First-principles data

- Al$_{2}$CaCGe [P3m1, trigonal]: PBE density of states within about 0.2 eV of the Fermi level 0.204 states/eV per atom
- BaGeSi [R3m, rhombohedral]: PBEsol volume 28 Å³/atom
- ordered In$_{0.5}$Ga$_{0.5}$N [P$\bar{4}$m2, tetragonal]: HSE06@PBE calculated band gap 1.3 eV [measured: In0.5Ga0.5N (alloy, wurtzite, P63mc): band gap 1.75 eV (film, 295 K, optical absorption)]
- Ga$_{2}$Te$_{2}$ClI, 2D sheet: PW91 (remark: doubtful) ionization potential 5.8 eV
- W$_{2}$GeSiO$_{8}$ [Cmm2, orthorhombic]: LDA calculated band gap 0.0 eV
- Ba2TiPbO6 [Fm-3m]: MACE-MPA-0 (machine-learned potential) lowest optical phonon at the zone centre (negative if imaginary) 47.30 cm⁻¹
- BiSe [Fm-3m]: PET-OMAD-S (machine-learned potential) (remark: doubtful: it includes the strain energy of another functional's geometry) formation energy -0.2 eV/atom [measured: BiSe (P-3m1): formation enthalpy -0.2389 eV/atom (298.15 K)]
- TaWC2 [R-3m], +3.6% uniaxial strain along [0001], other dimensions held: PBE density of states within about 0.2 eV of the Fermi level 0.397 states/eV per atom, mean Fermi velocity 7.335 10⁵ m/s, energy relative to the unstrained cell 23.27 meV/atom, uniaxial stress, positive in tension 18.47 GPa
- ordered In$_{0.75}$Ga$_{0.25}$Te, 2D sheet: TPSS hole mass (harmonic mean over directions) 2.703 m_e
- Sn$_{2}$NiCu$_{3}$Ag$_{2}$ [Pm, monoclinic]: PET-OMat-S (machine-learned potential) formation energy 0.0 eV/atom
- ordered In$_{0.125}$Ga$_{0.875}$Se [P3m1, trigonal]: r2SCAN+D3(BJ) electron effective mass 0.14 m_e
- ScSbSTe$_{2}$ [R3m, rhombohedral]: PET-OMat-S+D3(BJ) (machine-learned potential) volume 27 Å³/atom